Simulation summary

* rhombohedral Co$_{3}$Sn$_{2}$ (space group R$\bar{3}$m, rhombohedral), +3% biaxial strain in the (0001) plane: SevenNet-0 (machine-learned potential) volume per atom 16 A^3/atom
* hexagonal N$_{3}$Ta$_{2}$V (space group P$\bar{6}$, hexagonal), -2.25% biaxial strain in the (0001) plane: DFT (PBE) volume per atom 10 A^3/atom
* monoclinic C$_{2}$SiW (space group Pm, monoclinic), +0.5% uniaxial strain along [010]: r2SCAN meta-GGA volume per atom 12 A^3/atom
* monoclinic Ge$_{2}$NiRu (space group P2$_{1}$, monoclinic), at 12 GPa: r2SCAN meta-GGA volume per atom 13 A^3/atom
* ZnHgSeTe (space group Pmm2), +1.5% biaxial strain in the (001) plane: DFT (PBE) volume per atom 30 A^3/atom
* cubic CoMoW$_{2}$ (space group Fm$\bar{3}$m, cubic), -0.8% uniaxial strain along [111]: EAM (force field) volume per atom 15 A^3/atom
* trigonal Mo$_{2}$Nb (space group P$\bar{3}$m1, trigonal): r2SCAN meta-GGA volume per atom 16 A^3/atom
* trigonal barium cadmium niobate (Ba$_{3}$CdNb$_{2}$O$_{9}$) (space group P$\bar{3}$m1, trigonal): DFT (PBE) volume per atom 15 A^3/atom
* Sc2Y2AlN5 (space group R3m), +1.5% biaxial strain in the (0001) plane: DFT (PBEsol) volume per atom 12 A^3/atom
* PtSn4 (space group Ccce), +1.5% biaxial strain in the (001) plane: r2SCAN meta-GGA volume per atom 24 A^3/atom [expt.: unstrained PtSn4 (Ccce): volume 23.39 Å³/atom (diffraction)]
* AgCuAu2Sn2 (space group Immm), -1% biaxial strain in the (010) plane: DFT (PBE) volume per atom 20 A^3/atom
* PtIn2 (space group Fm-3m): PET-OMat-S (machine-learned potential) volume per atom 23 A^3/atom [expt.: volume 21.48 Å³/atom (diffraction)]